DFT results

BaAl2Si2 (space group Pnma); GGA-PBE; density of states N(E) averaged over approximately EF ± 0.4 eV: 0.132 states/eV per atom
molybdenum disulfide, atomically thin sheet, strained +1.2% along both in-plane axes; GGA-PBE; calculated energy gap: 1.39 eV
InGaAlSb3 (space group Pmm2); PET-OMat-S (machine-learned potential) (remark: without LO-TO splitting); top zone-centre optical mode: 317 1/cm
cubic perovskite BaRuO3 (space group Pm-3m); GGA-PBEsol; V/N: 12.6 Å3/atom; vs observed: BaRuO3 (R-3m): volume 13.78 Å³/atom (diffraction)